DFT results

MgSO4 (Pnma) | GW (G0W0 from r2SCAN) | calculated energy gap 9.76 eV
monoclinic ReLi$_2$H$_9$ (Cm) | hybrid DFT (HSE06) | calculated energy gap 5.76 eV
trigonal GeSiCl (P$\bar{3}$m1) | r2SCAN+rVV10 | calculated energy gap 1.35 eV
monoclinic Rb$_2$CsGe$_2$I$_7$ (C2/m) | r2SCAN+rVV10 | calculated energy gap 1.01 eV
Sr2CoPtN (P4/mmm) | hybrid DFT (HSE06) | calculated energy gap 0.00 eV
monoclinic La$_5$CaS$_6$ (C2/m) | r2SCAN+rVV10 | calculated energy gap 0.00 eV
cubic PuMgCs$_2$Br$_6$ (Fm$\bar{3}$m) | hybrid DFT (HSE06) | calculated energy gap 1.32 eV
Cs<sub>2</sub>Np<sub>2</sub>S<sub>6</sub>Zn (C2/m, #12) | hybrid DFT (HSE06) | calculated energy gap 2.42 eV
Ba2CaWO6 (Fm-3m) | hybrid DFT (HSE06) | calculated energy gap 4.27 eV; vs measured: Ba2CaWO6 (I4/m): optical gap = 3.6 eV (at room temperature, from the onset of optical absorption)
tetragonal NdPrO$_2$Br$_2$ (P4mm) | hybrid DFT (HSE06) (remark: 4f levels left out) | calculated energy gap 5.56 eV
orthorhombic Ag$_2$YF$_5$ (Pnma) | hybrid DFT (HSE06) | calculated energy gap 3.77 eV
monoclinic Co$_2$P$_2$O$_7$ (P2$_1$/c) | hybrid DFT (HSE06) | calculated energy gap 4.90 eV